First-principles data

RhZr2Ge2 [P4/mbm] | r²SCAN | field gradient Vzz (Zr) -4.53 ×10²¹ V/m² | field gradient's asymmetry (Zr) 0.86 | quadrupole coupling size (Zr) 19.3 MHz | highest NQR line (Zr) 5.21 MHz | field gradient Vzz (Rh) -8.15 ×10²¹ V/m² | field gradient's asymmetry (Rh) 0.00
GaCr2V [Ama2] | r²SCAN | bulk modulus 104 GPa
RbSn3Cl7 [C2/m] | HSE | calculated least direct gap 3.40 eV | calculated band gap with spin-orbit coupling 3.07 eV | calculated least direct gap with spin-orbit coupling 3.34 eV
ThGe2 (thorium digermanide) [Cmcm] | r²SCAN | nearest neighbours (Ge–Ge) 2.55 Å | nearest neighbours (Th–Ge) 3.07 Å
NH4WCl6 [C2/c] | r2SCAN+U+rVV10 | volume 17.4 Å³ per atom [experiment: volume 17.64 Å³/atom (diffraction)]
Pu2CdCuO8 [Cmmm] | r2SCAN+U | electrons per atom (filled shells, Cu 3d) 9.2 | band centre from the valence band top (filled shells, Cu 3d) -1.97 eV | electrons per atom (filled shells, Cd 4d) 9.9 | band centre from the valence band top (filled shells, Cd 4d) -6.75 eV | electrons per atom (filled shells, Pu 6d) 1.5 | band centre from the valence band top (filled shells, Pu 6d) -3.75 eV
AuCo2Te4 [Fd-3m] | r²SCAN | wavelength (dip in reflectance) 560 nm | reflectance (dip in reflectance) 43 %
C22H15Cl2O6P [P1] | r2SCAN+rVV10 | energy above hull 253 meV/atom | cohesive energy 5.24 eV/atom | density 1.56 g/cm³